{"compound": "Au₂Ag", "space_group": "I4₁/amd", "system": "neutral vacancy on the Ag sublattice, gold-rich, 24 atoms/cell", "method": "HSE06", "remark": "doubtful: it includes the strain energy of another functional's geometry", "E_form [eV]": 0.63}
{"compound": "SrMg₁₁Ni", "space_group": "P1̄", "system": "neutral native Ni interstitial, 26-atom supercell, referenced to the pure elements", "method": "PBEsol", "E_form [eV]": 0.10}
{"compound": "α-NiMoO₄", "method": "HISS", "calculated largest spacing between adjacent energy levels near the Fermi level [eV]": 4.625, "calculated energy gap between occupied and unoccupied states [eV]": 4.625, "largest local spin magnetic moment μ_spin [μB]": 1.758, "experimental value": "band gap 2.2 eV, ordered moment 1.62 μB (for Ni, 1.5 K, neutron powder diffraction)"}
{"compound": "RbMgIrCl₆", "space_group": "P312", "method": "r2SCAN+SOC", "remark": "doubtful: it includes the strain energy of another functional's geometry", "ΔHf [eV per atom]": -1.56}